## β-Ge3N4, P63/m starting geometry
GGA-PBEsol results
remark: without LO-TO splitting
highest-frequency Γ mode without LO–TO splitting: 890 1/cm
expt.: Ge3N4 (Fd-3m): highest zone-centre phonon = 854 cm⁻¹ (polycrystal, Raman)

## trigonal AgAuBr2 (P3m1), 1 GPa
PBE+D3(BJ) results
mean atomic volume: 25.4 Å³ per atom

## hexagonal WMoS2Te2 (P-6m2), -1.6% (0001) biaxial strain
r²SCAN+rVV10 results
remark: without LO-TO splitting
highest-frequency Γ mode without LO–TO splitting: 447 1/cm

## tetragonal Mg2AgSn2 (I4_1/amd)
GGA-PBEsol results
mean atomic volume: 23.1 Å³ per atom

## La2YLuO6 (Pm)
GGA-PBEsol results
remark: doubtful: it includes the strain energy of another functional's geometry
formation energy per atom: -3.47 eV/atom

## MnZnSb2O7 (C2), +1.6% uniaxial strain along [010]
GGA-PBE results
largest local magnetic moment (spin contribution): 4.421 μ_B
total energy per atom referenced to zero strain: 0.436 meV atom⁻¹
σ_uniaxial (tensile > 0): 0.572 GPa

## hexagonal LiVNBr (P-6m2), 4 GPa
PBE+D3(BJ) results
mean atomic volume: 11.8 Å³ per atom

## Co4Pd (Cmcm), -3% uniaxial strain along [100]
MEAM (force field) results
mean atomic volume: 11.8 Å³ per atom

## TiBrCl (P4/nmm)
LAK results
magnetic moment per atom: 0.67 μ_B/atom

## monoclinic ScGaSi2O7 (C2)
r²SCAN results
lowest optical phonon frequency at Γ (imaginary shown as negative): 150.0 1/cm

## monoclinic SnSi7 (Cm), uniaxial strain ε = +3% along [100]
r²SCAN results
computed smallest direct gap: 0.471 eV

## CdZnH2F2 (Cmmm), at 15 GPa
GGA-PBE results
computed smallest direct gap: 0.912 eV

## trigonal Ge3C (P-3m1)
GFN1-xTB (tight binding) results
mean atomic volume: 19.1 Å³ per atom

## Mg2CdZnO4 (C2/m)
HSE06+D3(BJ)-ATM results
computed smallest direct gap: 3.039 eV

## ScPbPBr2 (P-6m2), at 1.5 GPa
rVV10 results
remark: without LO-TO splitting
highest-frequency Γ mode without LO–TO splitting: 401 1/cm

## trigonal Mn5Pd (P-3m1)
MACE-MPA-0 (machine-learned potential) results
isotropic shear modulus μ (Hill approximation): 40.92 GPa
VRH-averaged elastic modulus E: 109.1 GPa
elastic stiffness constant C11: 203.1 GPa
elastic stiffness constant C12: 69.28 GPa
elastic stiffness constant C13: 49.66 GPa
elastic stiffness constant C33: 239.3 GPa

## CoNiSi2 (P21)
GGA-PBE results
average DOS within approximately ±0.2 eV of the Fermi level: 0.403 states/eV per atom

## monoclinic Ni8GeSi7 (Pm)
GGA-PBE results
shortest center-to-vertex distance in the Ge coordination polyhedron: 2.348 angstrom
first-shell Ge bond distance (max.): 2.729 angstrom

## tetragonal W4PBr (P4mm)
r²SCAN+rVV10 results
average DOS within approximately ±0.2 eV of the Fermi level: 0.640 states/eV per atom

## monoclinic TaNbO5 (P2/m)
r²SCAN results
remark: doubtful
lattice parameter a: 5.607 angstrom
unit cell dimension c: 12.10 angstrom
shortest center-to-vertex distance in the O coordination polyhedron: 1.803 angstrom

## tetragonal ThSbTe (P4/nmm)
r²SCAN results
mean atomic volume: 30.3 Å³ per atom

## cubic Rh (Fm-3m)
GGA-PBEsol results
density: 12.53 g/cc
mean NN distance: 2.681 angstrom
lattice parameter a: 3.792 angstrom
average distance from the Rh site to its 12 nearest neighbors: 2.681 angstrom
expt.: density = 12.41 g/cm³ (at STP), a = 3.803 Å (fcc)

## cubic BAs, under +1.12% shear between [001] and [110]
GGA-PBEsol results
total energy per atom referenced to zero strain: 0.795 meV atom⁻¹
shear stress: 1.665 GPa

## CaMgCo2Al8 (Cmmm), +1% biaxial strain in the (001) plane
DFT-LDA results
average DOS within approximately ±0.4 eV of the Fermi level: 0.277 states/eV per atom
total energy per atom referenced to zero strain: 1.373 meV atom⁻¹
mean biaxial stress (tension positive): 1.383 GPa